Calculated properties

Q: What does vdW-DF3-opt2 give for the Ag-Mg-Tl compound Ag4Mg5Tl (P4/mmm) (+1.5% equibiaxial strain in (001))?
A: The mean density of states in a window of roughly ±0.2 eV centred on EF is 0.295 states/eV per atom.

Task: estimate the PET-OMAD-S (machine-learned potential) result for the Ta-Ir-Cu compound TaIrCu4 (F-43m) (remark: without LO-TO splitting).
Answer: highest phonon wavenumber at q = 0 (without LO–TO splitting) 406 cm-1

Task: estimate the PBEsol+DMFT result for TaNbS4 (P-3m1) (-2% biaxial strain in the (0001) plane).
Answer: largest screened d-shell local moment in the paramagnetic phase 0.219 μB, largest equal-time local magnetic moment of any d shell 1.688 μB and quasiparticle mass renormalisation 1.072

Measurements on BaSi2 (Pnma) find a volume of 29.03 Å³/atom (diffraction).
Q: What does r2SCAN give for orthorhombic BaSi2 (Pnma)?
A: The mean atomic volume is 30 Å³/atom.

Q: What does EAM (force field) give for the Co-Pd compound Co5Pd3 (R3m) (at 5 GPa)?
A: The mean atomic volume is 12 Å³/atom.

Task: estimate the HSE06 result for the yttrium copper selenide Y2Cu2Se (P-6m2).
Answer: computed band gap Eg 0.0 eV

Q: What does HSE06 give for IrCr2SbO8 (Cmmm) (-1.5% [001] uniaxial strain) (remark: doubtful)?
A: The total magnetic moment per atom is 0.3 μB per atom.

Q: What does HSE06 give for the Zn-Pd-Ag compound ZnPd2Ag (Fm-3m) (in the unit cell of MgPd2Ag)?
A: The mean density of states in a window of roughly ±0.2 eV centred on EF is 0.138 states/eV per atom.

Q: What does r2SCAN give for wolframite-type indium niobate (+1% equibiaxial strain in (001))?
A: The computed lowest direct bandgap is 3.808 eV.

Task: estimate the r2SCAN result for In2GaBP4 (I-42m).
Answer: formation energy -0.3 eV per atom

Q: What does PBEsol give for Ba3Zn6Al3SiGe2 (C2)?
A: The crystal density is 5.599 g/cm3, the average nearest-neighbour interatomic distance is 2.735 Å, the lattice constant a is 6.152 Å, the unit-cell edge length b is 11.04 Å, the c lattice constant is 9.686 Å and the angle β between the conventional lattice vectors a and c is 107.5 °.

Q: What does rVV10 give for C6H6BrN (P21/m)?
A: The computed band gap Eg is 3.6 eV.

Q: What does PBEsol give for post-perovskite CaRhO3?
A: The mean atomic volume is 11 Å³/atom.

Q: What does Stillinger-Weber (force field) give for Hg2Zn2S3Te (R3m) (+0.5% biaxial strain in the (11-20) plane)?
A: The mean atomic volume is 24 Å³/atom.

Q: What does HSE06 give for the rubidium calcium magnesium antimonide Rb2CaMgSb2 (Ima2)?
A: The computed band gap Eg is 1.9 eV.

Q: What does PBEsol give for the hafnium zirconium platinum germanide HfZr2Pt4Ge4 (Immm) (at 2 GPa)?
A: The mean atomic volume is 17 Å³/atom.

Q: What does LDA give for iodide of Millon's base (Hg2NI) (in the unit cell of Hg2NBr)?
A: The computed band gap Eg is 0.7 eV.

Q: What does TM give for the Co-Pt-Cu compound Co3PtCu (R3m) (at 2.5 GPa)?
A: The mean density of states in a window of roughly ±0.2 eV centred on EF is 0.799 states/eV per atom, the spin polarisation in the vicinity of the Fermi level is -61.29 % and the largest on-site spin moment is 1.828 μB.

Task: estimate the PBEsol+D3 result for calcium (I4/mmm) (remark: doubtful).
Answer: mean density of states in a window of roughly ±0.2 eV centred on EF 1.697 states/eV per atom and ⟨vF⟩ 2.956 10⁵ m/s

Q: What does optB88-vdW give for BeMg3S2Te2 (R3m)?
A: The mean atomic volume is 25 Å³/atom.

In experiments on HgBr2 (Cmc21) at ambient pressure, the band gap is 3.6 eV.
Task: estimate the HSE06@PBE result for mercuric bromide (Cmc21) (at 1.5 GPa).
Answer: computed lowest direct bandgap 2.957 eV

Q: What does r2SCAN50 give for the strontium sodium sulfide SrNa2S2 (P-3m1)?
A: The computed band gap Eg is 6.4 eV.

When FePt3 (Pm-3m) is measured, the volume is 14.42 Å³/atom (diffraction).
Q: What does WC give for the Fe-Pt compound FePt3 (P4/mmm) (remark: not the ground state)?
A: The mean atomic volume is 14 Å³/atom.

Q: What does r2SCAN+D3(BJ) give for WNb2S4Se2 (P3m1) (+3% biaxial strain in the (0001) plane)?
A: The lattice constant a is 3.421 Å, the c lattice constant is 18.96 Å, the crystal density is 5.668 g/cm3, the average nearest-neighbour interatomic distance is 2.513 Å, the shortest W–neighbor distance in the first coordination shell is 2.555 Å and the longest center-to-vertex distance in the W coordination polyhedron is 2.555 Å.